| Formula | Symmetry | System | expt. | Method | Result |
|---|---|---|---|---|---|
| TiMnO$_{3}$-II | - | at p = 7.5 GPa | TiMnO3 (R3c) at ambient pressure: ordered moment = 3.9 μB (for Mn, 2 K, neutron diffraction) | HSE06 | computed smallest valence-to-conduction band gap at the same k-point 3.040 eV; maximum spin magnetic moment on a single atom 4.090 μB |
| Na2Lu2SbCl5 | I4/mmm | at 1 GPa | - | HSE06+D3(BJ) | computed smallest valence-to-conduction band gap at the same k-point 0.909 eV |
| Zn$_{2}$PN$_{3}$ | Cmc2$_{1}$ | uniaxial strain ε = -2.4% along [100] | - | HSE06 | computed smallest valence-to-conduction band gap at the same k-point 4.956 eV; directionally averaged hole effective mass (harmonic mean) 0.819 m_e; strain energy 5.642 meV/atom; uniaxial stress σ (positive in tension) -7.150 GPa |
| barium scandium oxide Ba$_{2}$Sc$_{2}$O$_{5}$ | Pbam | at p = 6 GPa | - | r2SCAN | computed smallest valence-to-conduction band gap at the same k-point 3.346 eV |